Computed values

At the DD-r²SCANH+SOC level, BaMgAsBr (space group P4/nmm) shows a calculated Eg^dir of 2.439 eV.
According to HSE06 hybrid DFT, scandium aluminate (space group R-3c) has a calculated Eg^dir of 5.782 eV.
At the B1WC level, GaAl2Sb3 (space group Pmn21) shows a calculated Eg^dir of 1.660 eV.
According to DD-r²SCANH, Na2TlPS4 (space group I-42m) has a calculated Eg^dir of 4.502 eV.
According to HSE06 hybrid DFT, HgBiOS (space group C2) has a calculated Eg^dir of 2.527 eV.
According to r²SCAN+D4, Be2CdZn2S5 (space group R3m) has a calculated Eg^dir of 2.667 eV.
At the HSE06 hybrid DFT level, Ca2BN2I (space group R-3m) shows a calculated Eg^dir of 4.120 eV.
At the MN15-L level, TlHCl (space group I4/mmm) shows a calculated Eg^dir of 3.338 eV.
At the B3PW91 level, KNaTeBr6 (space group P312) (+0.5% axial strain in the [11-20] direction) shows a calculated Eg^dir of 3.725 eV.
At the PBEsol+D3(BJ) level, AlB4N5 (space group Imm2) shows a calculated Eg^dir of 3.199 eV.
According to HSE06 hybrid DFT, MgZn2O3 (space group Cmc21) has a calculated Eg^dir of 3.430 eV. Experimentally, MgZn2O3 (alloy, P63mc) has a band gap of 3.99 eV (film, optical transmission).
At the HSE06 hybrid DFT level, Mg2CdO3 (space group Immm) shows a calculated Eg^dir of 4.156 eV.
According to HSEsol, Zn2GaPN4 (space group I-4) has a calculated Eg^dir of 4.562 eV.
At the RS-DDH level, YAgSn2S4 (space group P2/m) shows a calculated Eg^dir of 1.265 eV.
According to rVV10, 2H-WSe2 (space group P63/mmc) has a calculated Eg^dir of 1.413 eV. Measurements on it find a smallest direct gap of 1.73 eV (2H).
At the HSEsol level, PNO (space group I212121) shows a calculated Eg^dir of 7.155 eV.
According to HSE06 hybrid DFT, aluminum tetraoxycarbide (space group Cmc21) has a calculated Eg^dir of 5.297 eV.
According to HSEsol+SOC, Zn3Zr2TiN6 (space group C2/m) has a calculated Eg^dir of 2.357 eV.
At the DFT (PBEsol) level, La2Tl2SSe3 (space group P3m1) (in the unit cell of Y2Tl2SSe3) shows a calculated Eg^dir of 1.581 eV.
At the HISS level, Pb2SnS3 (space group P21/m) shows a calculated Eg^dir of 0.395 eV.
At the mBEEF level, Rb2HgSe (space group Fm-3m) shows a calculated Eg^dir of 2.400 eV.
According to r2SCAN meta-GGA, Ca4OS3 (space group Pmn21) ([100]–[010] shear strain: +3.6%) has a calculated Eg^dir of 3.362 eV.
According to GW (G₀W₀@r²SCAN), lithium peroxide (space group C2/m) has a calculated Eg^dir of 6.657 eV. In experiments on LiO (P63/mmc), the optical gap is 3.0 eV (powder, 295 K, UV/Vis diffuse reflectance).
At the HSE06 hybrid DFT level, CuCdAlS3 (space group Cm) shows a calculated Eg^dir of 1.971 eV.
According to r²SCAN+D3(BJ), W2Mo2S7Se (space group P3m1) has a calculated Eg^dir of 1.359 eV.
According to GLLB-SC, ZnHfN2 (space group P3m1) (+1.5% uniaxial strain along [0001]) has a calculated Eg^dir of 3.818 eV.
At the r²SCAN+D4 level, KClF6 (space group R-3) shows a calculated Eg^dir of 3.603 eV.
According to DD-RSH-CAM, TlInSeCl6 (space group I-4) (-2.4% axial strain in the [001] direction) has a calculated Eg^dir of 3.769 eV.
According to HISS, Cs2Ag2SeTe (space group P-6m2) (in the unit cell of Rb2Ag2SeTe) has a calculated Eg^dir of 1.458 eV.
According to HISS, GaAl4P2As3 (space group I-4m2) (+0.75% axial strain in the [110] direction) has a calculated Eg^dir of 2.535 eV.
At the DFT (PBEsol) level, HZO (space group Cmmm) (+1.5% biaxial strain parallel to (100)) shows a calculated Eg^dir of 3.619 eV.
At the HSE06 hybrid DFT level, BeCN2 (space group I-4m2) shows a calculated Eg^dir of 5.591 eV.